Simulation summary

Compound	Space group	System	expt.	Method	Volume [Å³/atom]
chromium molybdenum boride CrMoB<sub>2</sub>	I-4m2	-	-	MACE-MPA-0 (machine-learned potential)	9
beta-SnSe	-	-	SnSe (Fm-3m): volume = 27.27 Å³/atom (diffraction)	r2SCAN+rVV10	27
cubic perovskite CsCaF<sub>3</sub>	-	-	-	GGA-PBEsol	18
aluminum indium nitride Al<sub>3</sub>InN<sub>4</sub>	Pm-3m	-	-	r²SCAN	10
SnSiO<sub>4</sub>	Cmmm	-	-	r²SCAN	10
GeSi<sub>5</sub>	P3m1	external pressure of 4 GPa	-	GFN1-xTB (tight binding)	21
intermetallic Gd<sub>2</sub>Ru<sub>4</sub>In<sub>17</sub>	I-42m	-	-	PBE+U	24
AuIn3	C2/m	-0.75% biaxial strain in the (001) plane	-	PW91	25
Na<sub>3</sub>AsSe<sub>3</sub>	P2<sub>1</sub>3	-	-	GGA-PBE	26
intermetallic Th<sub>3</sub>Au<sub>4</sub>	R-3	-	-	r²SCAN	25
lautite (CuAsS)	-	-	volume = 19.37 Å³/atom (diffraction)	WC	19
lanthanum yttrium tantalum oxide LaYTa<sub>2</sub>O<sub>8</sub>	C2	-1.6% biaxial strain parallel to (100)	-	GGA-PBEsol	13
SiSn	R-3m	-	-	WC	27
SiC	P3m1	-	SiC (R3m): volume = 10.33 Å³/atom (diffraction)	SevenNet-0 (machine-learned potential)	11
bismuth ruthenium iron oxide Bi<sub>2</sub>RuFeO<sub>6</sub>	R3	ε_[0001] = +1.6%, uniaxial	-	GGA-PBE	13
glaserite-type K<sub>3</sub>TmV<sub>2</sub>O<sub>8</sub>	-	-	volume = 16.29 Å³/atom (293 K, diffraction)	PBE+U	17